rubidium sodium selenide Rb₃NaSe₂ (Ibam) by HSE06 => calculated least direct gap 2.74 eV
Li3MgTaO5 (P-1) by PBE => density 5.25 g/cm³, energy above competing phases 19 meV/atom, cohesive energy 5.53 eV/atom
K2FeO4 (Pnma) by r2SCAN => density 2.90 g/cm³, energy above competing phases -99 meV/atom, cohesive energy 4.10 eV/atom; vs observed: density = 2.829 g/cm³
VMoN2 (P63/mmc) by r2SCAN => density 7.88 g/cm³, cohesive energy 5.90 eV/atom, states at Fermi level 0.27 per eV per atom
BiCrTeO6 (P-31c) by PBE => largest atomic moment 2.27 μB, magnetisation 0.00 T, lead of parallel spins over the best other order -26 meV per magnetic atom
CdCl2-type CoCl2 (R-3m) by r²SCAN+U (remark: the magnetic order is undecided) => net moment 0.00 μB/atom
manganese iron beryllium silicide Mn₄Fe₂BeSi₂ (Amm2) by PBE => largest atomic moment 2.38 μB, magnetisation 1.01 T, size of the spin polarisation at Fermi level 35 %, lead of parallel spins over the best other order 38 meV per magnetic atom
cobalt molybdenum nitride Co₇Mo₉N₁₆ (P3̄m1) by r2SCAN => energy of formation -0.36 eV/atom
mercury zinc telluride Hg₃Zn₂Te₅ (Imm2) by r²SCAN+rVV10 => net moment 0.00 μB/atom
sodium tin oxide Na₂Sn₃O₇ (C2/m) by DD-r²SCANH with spin-orbit coupling => excess of the least direct gap over the band gap by DD-r2SCANH 0.00 eV
bismuth zinc telluride Bi₂ZnTe₄ (R3m) by r²SCAN+rVV10 => volume 33.7 Å³/atom
Sr₃H₂Br₄ (P2₁/m) by PBE => energy of formation -1.61 eV/atom
barium niobium fluoride BaNbF₇ (P2₁/m) by r2SCAN => net moment 0.00 μB/atom
strontium lanthanum iron oxide SrLaFeO₄ (P4/mmm) by r²SCAN+U => largest atomic moment 3.84 μB, magnetisation 0.00 T, lead of parallel spins over the best other order -302 meV per magnetic atom; vs observed: SrLaFeO4 (K2NiF4 type, I4/mmm): ordered moment = 4.96 μB (single crystal, for Fe)
MgBe₂BP₂O₈(PO₄) (I4̄) by HSE06 => net moment 0.00 μB/atom
manganese titanium tantalum oxide Mn₂TiTaO₆ (R3) by r2SCAN => volume 11.3 Å³/atom
Ca₄OCl₆ (R3) by PBE => density 2.27 g/cm³, energy above competing phases 38 meV/atom, cohesive energy 4.26 eV/atom
η-uranic oxide by r²SCAN+rVV10 => net moment 0.00 μB/atom
manganese osmium oxide Mn₃OsO₆ (R3) by r²SCAN+U => density 6.82 g/cm³, energy above competing phases 34 meV/atom, states at Fermi level 0.40 per eV per atom
KBO2 (R3) by PBE => energy of formation -2.24 eV/atom; vs observed: KBO2 (R-3c): formation enthalpy = -981.6 kJ/mol (298.15 K)
intermetallic LaAgZn₃ (I4mm) by r2SCAN => net moment 0.00 μB/atom
Cu₃SiBS₅ (P1) by HSE06 => calculated least direct gap 2.94 eV
barium gallium aluminum selenide BaGaAlSe₄ (I4̄) by HSE06 => volume 30.2 Å³/atom
chalcopyrite TlCuSe₂ by PBE => density 6.62 g/cm³, energy above competing phases -5 meV/atom, cohesive energy 2.93 eV/atom, states at Fermi level 0.09 per eV per atom; vs observed: density = 7.11 g/cm³ (chalcopyrite, low-temperature form)
MnMoO₃F₃ (P1) by r²SCAN+U => shear modulus 41 GPa, Young's modulus 87 GPa
potassium bismuth sulfide K₃BiS₄ (I4̄3m) by PBE => volume 30.8 Å³/atom
Sr₂CoSbO₆ (P1̄), transition: Néel by PBE+U linear response, Monte Carlo => Néel temperature by linear response 84 K; vs observed: Sr2CoSbO6 (ordered double perovskite): Néel temperature = 40 K (approximate)
sodium nickel selenide Na₂NiSe₂ (C2/m) by r²SCAN+rVV10 => energy of formation -0.84 eV/atom
Ta₃NbB₄S₂ (P3m1) by r²SCAN+rVV10 => density 8.99 g/cm³, cohesive energy 7.23 eV/atom, states at Fermi level 0.12 per eV per atom
intermetallic FeCoAl₂ (I4/mmm) by r2SCAN => net moment 0.00 μB/atom
L12 LaPb₃ by PBE => calculated band gap 0.00 eV; vs observed: band gap = 0 eV (a metal, no gap)
NaBaYF6 (P-62c) by r2SCAN => energy of formation -4.04 eV/atom